Simulation summary

Ge2SiZr in P3m1
functional: PBEsol
E_f: 0.34 eV atom⁻¹

novgorodovaite (CaCH2O3Cl), +2% biaxial strain in the (001) plane, other dimensions held
functional: LDA
hole effective mass (harmonic mean over directions): 2.931 m₀

CsFeLaO6Ta in F-43m
functional: PBE
maximum spin magnetic moment on a single atom: 3.988 Bohr magnetons

theta-Al2O3 in C2/m, +2% uniaxial strain along [001], other dimensions held
functional: PBEsol
remark: without LO-TO splitting
highest-frequency Γ mode without LO–TO splitting: 789 cm⁻¹
experiment: unstrained Al2O3 (corundum, R-3c): highest zone-centre phonon 751 cm⁻¹ (ceramic, Raman backscattering)

Al2Ni in I4/mmm
functional: PW91
cell volume per atom: 13.4 Å³/atom

HgLaTe2 in R-3m
functional: LDA
frequency of the lowest Γ-point optical mode (negative values denote imaginary frequencies): 44.60 cm⁻¹

AgAu2In in F-43m, on the lattice of AgCu2In
functional: PBEsol
density of electronic states g(E) within roughly 0.2 eV on either side of the Fermi level: 0.230 states/eV per atom
mean Fermi velocity ⟨v_F⟩: 14.66 10⁵ m/s

Ge5N8Si in I-4
functional: PBE
remark: doubtful
E_f: -0.15 eV atom⁻¹